DFT results

At the PET-OMat-S (machine-learned potential) level, tetragonal VFePt₂ intermetallic (P4/mmm, No. 123) shows a volume of 14 Å³/atom.
According to HSE06, orthorhombic VMoNi₄ intermetallic (Pmmm, No. 47) (superlattice with 1/1 periodicity) has a volume of 11 Å³/atom.
According to PET-OMat-S (machine-learned potential), cubic Ti₆NiPt intermetallic (Pm3̄, No. 200) (superlattice with 1/1 periodicity) has a volume of 16 Å³/atom.
At the PET-OMAD-S (machine-learned potential) level, orthorhombic palladium silver selenide (PdAg₂Se) (Cmcm, No. 63) shows a volume of 18 Å³/atom.
According to PBEsol, tetragonal Hf₄Au₂AlIn intermetallic (P4/nmm, No. 129) (superlattice with 2/2 periodicity) has a volume of 19 Å³/atom.
In the lab, Na2GeO3 (Cmc21) shows a volume of 13.78 Å³/atom (diffraction). At the PBEsol level, orthorhombic Na₂GeO₃ (Cmc2₁, No. 36) shows a volume of 14 Å³/atom.
Experiment gives InSb (F-43m) a volume of 33.98 Å³/atom (diffraction). At the PBEsol level, rock-salt InSb (Fm3̄m, No. 225) shows a volume of 28 Å³/atom.
When GeO2 (P42/mnm) is measured, the volume is 9.26 Å³/atom (diffraction). At the LDA level, GeO2 (I41/amd) shows a volume of 10 Å³/atom.
According to PET-OMAD-S (machine-learned potential), orthorhombic LaYScGaC (Pmmm, No. 47) (superlattice with 1/1 periodicity) has a volume of 22 Å³/atom.
According to PBEsol, monoclinic TiWCoCu intermetallic (Pm, No. 6) has a volume of 13 Å³/atom.
At the PBEsol level, rhombohedral strontium zirconium nitride (SrZrN₂) (R3̄m, No. 166) shows a volume of 14 Å³/atom.
According to SevenNet-l3i5 (machine-learned potential), ZrMnZn3Cu (R3m) has a volume of 15 Å³/atom.
At the PBEsol level, L10 NiPt shows a volume of 13 Å³/atom.
In experiments on PdSi (Pnma), the volume is 14.65 Å³/atom (diffraction). According to PBEsol, orthorhombic PdSi has a volume of 15 Å³/atom.
In the lab, ScN (Fm-3m) shows a volume of 10.94 Å³/atom (diffraction). At the PBEsol level, rock-salt ScN (Fm3̄m, No. 225) shows a volume of 11 Å³/atom.
According to HSE06, orthorhombic TaMoIrRh intermetallic (Pmmm, No. 47) has a volume of 15 Å³/atom.
At the PBEsol level, GdYIn2Al4 (P4/mmm) (1 + 1 superlattice) shows a volume of 21 Å³/atom.
According to optPBE-vdW, orthorhombic Zr₂PdPtCu₂In₂ (Pmmm, No. 47) (superlattice with 2/2 periodicity) has a volume of 18 Å³/atom.
According to rev-vdW-DF2, hexagonal rhenium tungsten telluride (ReWTe₄) (P6̄m2, No. 187) (superlattice with 1/1 periodicity) has a volume of 26 Å³/atom.
According to MACE-MPA-0 (machine-learned potential), tetragonal palladium platinum silicide (PdPtSi) (P4/nmm, No. 129) has a volume of 15 Å³/atom.
At the PET-OMat-S (machine-learned potential) level, MoWFe2Pt4 (P4/mmm) (1 + 1 superlattice) shows a volume of 15 Å³/atom.
According to PBEsol, monoclinic Ir₃NiAu intermetallic (P2/c, No. 13) (superlattice with 2/2 periodicity) has a volume of 14 Å³/atom.
At the HSE06 level, BSiGeAs (P-4) (2 + 2 superlattice) shows a volume of 17 Å³/atom.
According to PBEsol, W2Pt2AlCu (P4mm) (1 + 1 superlattice) has a volume of 14 Å³/atom.
As measured, ZrN (Fm-3m) has a volume of 11.99 Å³/atom (diffraction). At the mBEEF level, rock-salt ZrN (Fm-3m) shows a volume of 12 Å³/atom.
At the PET-OMat-S (machine-learned potential) level, L12 PtNi₃ shows a volume of 12 Å³/atom.
In the lab, Au (Fm-3m) shows a volume of 16.88 Å³/atom (293 K, diffraction). According to r²SCAN, body-centered cubic Au has a volume of 18 Å³/atom.
According to r²SCAN, MnV2Mo (Immm) has a volume of 13 Å³/atom.
According to r²SCAN, trigonal HfTiNi₃CuGa₂ (P3m1, No. 156) (superlattice with 2/2 periodicity) has a volume of 14 Å³/atom.
At the r²SCAN+rVV10 level, trigonal ordered Mg₀.₅Zn₀.₅O (P3m1, No. 156) (superlattice with 3/3 periodicity) shows a volume of 12 Å³/atom.
At the r²SCAN level, orthorhombic Sn₂Sb₂O₄ICl (Amm2, No. 38) shows a volume of 20 Å³/atom.
According to r²SCAN, tetragonal RuIn₂ intermetallic (P4/mmm, No. 123) has a volume of 21 Å³/atom.